Cs3CuF6 (cesium copper fluoride) (C2/m, monoclinic)
functional: PBE
atomic volume: 21.6 Å³ per atom

Li2HfF6 (lithium hafnium fluoride) (P-31m, trigonal)
functional: PBE
atomic volume: 11.5 Å³ per atom
lab value: volume 11.06 Å³/atom (293 K, diffraction)

BaGeF6 (R-3m)
functional: r²SCAN+rVV10
atomic volume: 13.6 Å³ per atom
lab value: volume 13.63 Å³/atom (diffraction)

MoTcBr7 (molybdenum technetium bromide) (Amm2, orthorhombic)
functional: r²SCAN+rVV10
atomic volume: 30.8 Å³ per atom